Simulation summary

[PBE+D3(BJ)] 3R-TaS2 [R3m]: volume per atom = 19 Å^3/atom; vs expt.: TaS2 (Fmm2): volume 35.06 Å³/atom (diffraction)